First-principles data

We ran r2SCAN+U on Fe2O4Sr in R32, #155 and found that its formation energy is -1.93 eV/atom.
When INiSe in P3m1, #156 is calculated with r2SCAN+rVV10, the formation energy is -0.16 eV/atom.
We ran r2SCAN+rVV10 on F2O3Ti2 in Cmmm, #65 and found that its magnetic moment is 0.00 μB/atom.
We ran r2SCAN on chalcopyrite BeGeN2 and found that its formation energy is -0.76 eV/atom.
We ran PBE0 on CMgNa3O7P in P2_1/m, #11 and found that its calculated band gap is 7.21 eV.
We ran r2SCAN on LiTcTi2 in P4/mmm, #123 and found that its largest atomic moment is 0.37 μB, its magnetisation is 0.19 T and its size of the spin polarisation at Fermi level is 12 %.
When CdMgS2 in Pmc2_1, #26 is calculated with r2SCAN+rVV10, the magnetic moment is 0.00 μB/atom.
When Li2MnO4Si in Pmn2_1, #31 is calculated with r2SCAN+U, the volume is 10.5 Å³/atom. When Li2MnO4Si (Pmn21) is measured, the volume is 10.52 Å³/atom (295 K, diffraction).
We ran r2SCAN linear response, mean field on BaFe2O4 in I-4 (transition: Curie) and found that its mean-field Curie temperature by linear response is 1536 K.
When As2CaCeO8 in I-4m2, #119 is calculated with DD-r2SCANH with spin-orbit coupling, the calculated band gap is 4.02 eV.
We ran r2SCAN on RhZnZr2 in Fm-3m, #225 and found that its volume is 18.1 Å³/atom.
We ran PBE on CaSnTe2 in P4/mmm and found that its calculated least direct gap is 0.36 eV.
We ran diffusion Monte Carlo on cohesion (with LDA's fixed nodes) on Be3As2 in P42/nmc and found that its cohesive energy by diffusion Monte Carlo is 3.30 eV per atom.
We ran r2SCAN on hexagonal WO3 in P6/mmm and found that its density is 6.45 g/cm³, its energy above competing phases is 48 meV/atom and its cohesive energy is 6.39 eV/atom. In experiments on WO3 (P21/c), the cohesive energy is 2439.8 kJ/mol (atomisation enthalpy at 298 K). In experiments on WO3 (monoclinic, P21/c), the density is 7.2 g/cm³.
We ran r2SCAN+rVV10 on Th2NCl2 in P-3m1 and found that its formation energy is -2.03 eV/atom.
We ran r2SCAN on B3BeMn4 in Pm, #6 and found that its largest atomic moment is 2.36 μB, its magnetisation is 1.48 T, its size of the spin polarisation at Fermi level is 26 % and its lead of parallel spins over the best other order is 46 meV per magnetic atom.